{"formula": "MgF2", "sg": "Pa-3", "xc": "r2SCAN meta-GGA", "static relative permittivity": 8.8, "experimental value": "MgF2 (phase not stated): static permittivity = 5.5 (radar frequency)"}
{"formula": "silver tungsten sulfide (Ag2WS4)", "sg": "P-42m, no. 111", "xc": "r2SCAN+rVV10 and r2SCAN", "remark": "signs depend on the cell's orientation", "piezoelectric tensor component e14 [C/m2]": 0.03, "piezoelectric tensor component e36 [C/m2]": 0.03}
{"formula": "CuGeAsS", "sg": "R3m, no. 160", "xc": "r2SCAN with spin–orbit coupling", "remark": "The undoped crystal's own electrons and holes change the coefficient by 10 μV/K or more up to 10²⁰ per cm³ at 300 K, up to 10²⁰ at 600 K and up to 10²¹ at 900 K, and the second set's often at heavier doping and lower temperature too. Those values, of which some even have their sign reversed, hang on the overlap, and on giving electrons and holes the same relaxation time. r2SCAN can close a real gap. HSE06 gives these bands a gap of 0.40 eV", "σa/τ (undoped, 300 K) [×10¹⁸ per Ω m s]": 5.3, "σa/τ (undoped, 600 K) [×10¹⁸ per Ω m s]": 12, "σa/τ (undoped, 900 K) [×10¹⁸ per Ω m s]": 21, "undoped conductivity σ along lattice vector c divided by scattering time τ at 300 K [×10¹⁸ per Ω m s]": 3.5, "undoped conductivity σ along lattice vector c divided by scattering time τ at 600 K [×10¹⁸ per Ω m s]": 7.5, "undoped conductivity σ along lattice vector c divided by scattering time τ at 900 K [×10¹⁸ per Ω m s]": 12}
{"formula": "barium holmium niobate (Ba2HoNbO6)", "sg": "Fm-3m, no. 225", "case": "p-type conduction", "xc": "r2SCAN with spin–orbit coupling", "Seebeck coefficient at 900 K and a carrier concentration of 1e+18 cm⁻³ [uV/K]": 858, "Seebeck coefficient at 900 K and a carrier concentration of 1e+19 cm⁻³ [uV/K]": 660, "Seebeck coefficient at 900 K and a carrier concentration of 1e+20 cm⁻³ [uV/K]": 462, "Seebeck coefficient at 900 K and a carrier concentration of 1e+21 cm⁻³ [uV/K]": 264}
{"formula": "SrMg3Si2", "sg": "C2/m, no. 12", "case": "T/K = 600", "xc": "r2SCAN meta-GGA", "percentage ratio of third-order to harmonic forces under classical thermal sampling": 29, "percent 4-phonon contribution to τ⁻¹ of heat-carrying phonons": 9, "off-diagonal contribution to lattice thermal conductivity in percent": 27}
{"formula": "BaIn2Si3O10", "sg": "P21/m, no. 11", "xc": "HSE06 hybrid DFT", "ε∞": 3.08, "real part of the refractive index": 1.75, "optical birefringence": 0.012, "reflectivity below the band gap": 0.075, "electronic polarizability αe [Å³ per formula unit]": 20.0}
{"formula": "Zn4B2S6O25", "sg": "P-3, no. 147", "xc": "r2SCAN meta-GGA", "static relative permittivity": 7.3}
{"formula": "Sr4Al6MoO16", "sg": "I-4m2", "xc": "r2SCAN meta-GGA", "remark": "signs depend on the cell's orientation", "d31 coefficient for second-harmonic generation [pm/V]": 0.69}
{"formula": "AgTe3", "sg": "Im-3m", "xc": "r2SCAN+rVV10", "atomic volume [Å3/atom]": 28.0, "experimental value": "AgTe3 (R3m): volume = 28.44 Å³/atom (diffraction)"}
{"formula": "nickel(II) telluride (NiTe)", "sg": "R-3m, no. 166", "xc": "r2SCAN+rVV10", "pressure shift rate of the highest-frequency vibrational mode [cm-1/GPa]": 2.0, "Gruneisen parameter of the highest phonon mode": 0.36, "lowest mode gamma of vibrations at 50 cm-1 or higher": 0.36, "bulk modulus B [GPa]": 45, "experimental value": "NiTe (P63/mmc): bulk modulus = 103 GPa"}
{"formula": "Mg3Ti2Al18", "sg": "Fd-3m, no. 227", "xc": "r2SCAN meta-GGA", "pressure shift rate of the highest-frequency vibrational mode [cm-1/GPa]": 7.5, "Gruneisen parameter of the highest phonon mode": 1.45, "lowest mode gamma of vibrations at 50 cm-1 or higher": 0.4, "bulk modulus B [GPa]": 87}
{"formula": "BaSnS2", "sg": "P21/c, no. 14", "xc": "r2SCAN+rVV10", "highest phonon frequency ω_max [1/cm]": 309, "highest zone-centre LO frequency [1/cm]": 309, "average phonon frequency ⟨ω⟩ [1/cm]": 149, "ΘD from the first moment of the phonon DOS [K]": 286, "maximum phonon gap [1/cm]": 35, "zero-point vibrational energy (ZPVE) [meV per atom]": 27.8, "experimental value": "Debye temperature = 198 K (monoclinic, powder, calorimetric, heat capacity)"}
{"formula": "chalcostibite copper antimony disulfide", "sg": "Pnma, no. 62", "xc": "r2SCAN+rVV10", "Cu phonon band center [1/cm]": 121, "Sb phonon band center [1/cm]": 107, "S phonon band center [1/cm]": 243}
{"formula": "silica (SiO2)", "sg": "I-43m, no. 217", "xc": "r2SCAN meta-GGA", "maximum thickness-shear-mode (TSM) coupling coefficient k² [%]": 1.7, "maximum e31,f [C/m2]": 0.10, "energy-harvesting figure of merit FOM_max [GPa]": 0.37}
{"formula": "KRh2As2", "sg": "I4/mmm, no. 139", "xc": "r2SCAN meta-GGA", "rms vibrational amplitude of potassium along a single axis at T = 298 K [angstrom]": 0.135, "rms vibrational amplitude of rhodium along a single axis at T = 298 K [angstrom]": 0.085, "rms vibrational amplitude of arsenic along a single axis at T = 298 K [angstrom]": 0.090}
{"formula": "Sb4S3", "sg": "R-3m, no. 166", "xc": "r2SCAN with spin–orbit coupling", "remark": "The undoped crystal's own electrons and holes change the coefficient by 10 μV/K or more up to 10²⁰ per cm³ at 300 K, up to 10²¹ at 600 K and up to 10²¹ at 900 K, and the second set's often at heavier doping and lower temperature too. Those values, of which some even have their sign reversed, hang on the overlap, and on giving electrons and holes the same relaxation time. r2SCAN can close a real gap. HSE06 gives these bands no gap", "σa/τ (undoped, 300 K) [×10¹⁸ per Ω m s]": 39, "σa/τ (undoped, 600 K) [×10¹⁸ per Ω m s]": 36, "σa/τ (undoped, 900 K) [×10¹⁸ per Ω m s]": 36}